With DFT-HSE06, we obtain for CrGaV2O8 [C2/m] a mean electron effective mass of 1.31 electron masses.

With PET-MAD-S 1.6 (machine-learned potential), we obtain for LaAuGa2 [R-3m] (+3% biaxial strain in the (0001) plane) (remark: without LO-TO splitting) a highest zone-center phonon frequency of 149 cm⁻¹.

Calculations on ordered CdSe0.25Te0.75 [P4/mmm] with DFT-r2SCAN yield a formation energy of -0.44 eV per atom.

With DFT-PBEsol, we obtain for MgGaAlSeS2Te [P1] (+1.6% biaxial strain parallel to (001)) a lowest optical phonon at the zone centre (negative if imaginary) of 70.70 cm⁻¹, a mean electronic relative permittivity of 6.229 and a long-wavelength refractive index (mean over directions) of 2.496.

With r2SCAN+rVV10, we obtain for Ti4GaO2S [P-6m2] a volume of 12.3 Å³ per atom.

Calculations on AgIr7 [P4/mmm] (-1.5% biaxial strain parallel to (110)) with optPBE-vdW yield a lowest optical phonon at the zone centre (negative if imaginary) of 48.58 cm⁻¹.

With SCAN, we obtain for CuAl [P6/mmm] (on the lattice of NiAl) a density of states within about 0.2 eV of the Fermi level of 0.253 states/eV per atom.

With DFT (LDA), we obtain for Mg4SnSb [P4/mmm] (remark: doubtful) a density of states within about 0.2 eV of the Fermi level of 0.370 states/eV per atom.

With DFT-HSE06, we obtain for KLa2NbO6 [C2/m] (-1% biaxial strain parallel to (001)) a volume of 15.6 Å³ per atom.

With Tersoff (force field), we obtain for gallium nitride (GaN) (+2% biaxial strain parallel to (10-10)) a volume of 11.7 Å³ per atom. As measured, unstrained GaN (P63mc) has a volume of 11.52 Å³/atom (diffraction).

With DFT-r2SCAN, we obtain for Fe3Ni5 [P2/m] a density of 8.670 g/cm³, a mean distance to the nearest neighbour of 2.470 Å, a lattice constant a of 5.016 Å, a lattice constant b of 3.487 Å, a lattice constant c of 5.614 Å and a β of the conventional cell of 115.9 °.

With DFT-r2SCAN, we obtain for ordered Sn2.5Ge0.5C2 [Cm] (remark: without LO-TO splitting) a highest zone-center phonon frequency of 608 cm⁻¹.